Computed values

tetragonal LaC2 [I4/mmm]
functional: optB88-vdW
average volume per atom: 17 Å³/atom
experimental value: volume = 16.95 Å³/atom (diffraction)

zincblende InSb
functional: AM05
single-crystal elastic constant C33: 59.5 GPa
single-crystal elastic constant C44: 28.0 GPa
single-crystal elastic constant C66: 28.0 GPa
experimental value: C44 = 30.2 GPa (cubic ZnS structure)

A15 Nb3Au
functional: r2SCANh
E_f: -0.1 eV/atom

gadolinium scandium oxide (GdScO3) [Pnma]
functional: RPBE
static relative permittivity: 35
experimental value: static permittivity = 23.8 (capacitance at room temperature)

orthorhombic DyFeO3
functional: HSE06+D3
static relative permittivity: 23
experimental value: static permittivity = 24.2 (along b, 2 K, LCR meter at 27 kHz)

rhombohedral CuFeO2
functional: r2SCAN+D4
remark: without LO-TO splitting
top zone-centre optical mode: 682 cm⁻¹
experimental value: highest zone-centre phonon = 692 cm⁻¹ (delafossite 3R rhombohedral, single crystal, 300 K, polarized micro-Raman)

intermetallic GdNi [Cmcm]
functional: AM05
E_f: -0.4 eV/atom
experimental value: formation enthalpy = -60 kJ/mol (298 K, high temperature calorimetry)

rock-salt BaO [Fm-3m]
functional: revPBE+D3
single-crystal elastic constant C33: 124 GPa
single-crystal elastic constant C44: 34.2 GPa
single-crystal elastic constant C66: 34.2 GPa
experimental value: C44 = 34 GPa (NaCl structure)